When AgSbS (space group Pnma) is calculated with r2SCAN meta-GGA, the volume is 27.2 Å³ per atom.

We ran r2SCAN+rVV10 on Bi3AuSe2 (space group Cmmm) and found that its net magnetic moment is 0.00 μB per atom.

We ran r2SCAN, against HSE06's band edges on Sn on Sc's site in Sr2Sc2O5 (space group C2/m) and found that its defect's donor level, below the conduction-band bottom is 1.60 eV, its defect's acceptor level, above the valence-band top is 3.66 eV and its defect's deepest level, from the nearer band edge is 1.60 eV.

We ran HSE06 hybrid DFT on CaCe2PN5 (space group I4/mcm) and found that its calculated band gap is 1.49 eV.

When a (210)-oriented half-Heusler LiGaSn surface is calculated with r2SCAN meta-GGA, the work function is 3.86 eV.

When NiPdTe (space group Pnma) is calculated with r2SCAN meta-GGA, the formation energy is -0.24 eV per atom.

We ran HSE06 hybrid DFT on ordered CaMnGe0.125Si0.875O4 (space group Cm) and found that its formation energy is -2.74 eV per atom.

When AlAsSe3 (space group Cmc2_1) is calculated with r2SCAN+rVV10, the net magnetic moment is 0.00 μB per atom.

When Er2SnI2 (space group R-3m) is calculated with HSE06+D3 (remark: 4f levels left out), the calculated band gap is 0.21 eV.

We ran r2SCAN+rVV10 on Ni2Te4Br (space group Cmcm) and found that its volume is 25.2 Å³ per atom.

When the (01-12) surface of Ba3Cr2S6 (space group R-3c) is calculated with r2SCAN meta-GGA (remark: may be polar), the surface energy is 0.65 J/m².

When Zn4Ta2O9 (space group P-3c1) is calculated with r2SCAN meta-GGA, the mean surface energy of the equilibrium shape is 0.91 J/m², the share of the equilibrium shape on its main form of face is 42 %, the flatness of the equilibrium shape is 1.108, the elongation of the equilibrium shape is 1, the sphericity of the equilibrium shape is 0.90 and the formation energy of a 5 nm particle is -2.217 eV per atom.

We ran r2SCAN meta-GGA on Hf2Rh3In2 (space group Pn-3m) and found that its formation energy is -0.70 eV per atom.

We ran r2SCAN meta-GGA on ScAu4 (space group I4/m) and found that its bulk modulus is 144 GPa.

We ran r2SCAN+rVV10 on NbCoSn (space group F-43m) and found that its bulk modulus is 174 GPa.

When alpha-LiAlO2 (space group R-3m) is calculated with HSE06+D3, the volume is 7.7 Å³ per atom. When LiAlO2 (P41212) is measured, the volume is 10.43 Å³/atom (345 K, diffraction).